DFT results

- tetragonal Ta₂FePt (space group P4/mmm, tetragonal): r2SCAN E_form -0.29 eV per atom
- tetragonal LiEuCu₂F₈ (space group I422, tetragonal): r2SCAN E_form -2.75 eV per atom
- PbAlSbO6 (space group P-31c): r2SCAN E_form -1.85 eV per atom
- Nb3PN (space group Cmcm): r2SCAN E_form -1.05 eV per atom
- Y2CuAl3 (space group Cm): r2SCAN E_form -0.50 eV per atom
- Sr2Rh3Ge2 (space group Pmma): r2SCAN E_form -0.63 eV per atom
- Zr3TiBi4 (space group Pmmn): r²SCAN+rVV10 E_form -0.37 eV per atom
- monoclinic KAgFeBr₅ (space group C2/c, monoclinic): r²SCAN+U+rVV10 E_form -0.92 eV per atom
- rhombohedral Ni₅O₈ (space group R3̄m, rhombohedral): r²SCAN+U E_form -0.90 eV per atom
- monoclinic NaSO₂ (space group P2/c, monoclinic): r2SCAN E_form -1.54 eV per atom; vs expt.: formation enthalpy -1232 kJ/mol for Na2S2O4 (298.15 K, evaluated thermochemical data)
- albertiniite (FeSO₃·3H₂O): r²SCAN+U+rVV10 E_form -1.22 eV per atom
- monoclinic K₂CoBr₂Cl₄ (space group C2/m, monoclinic): r²SCAN+U+rVV10 E_form -1.23 eV per atom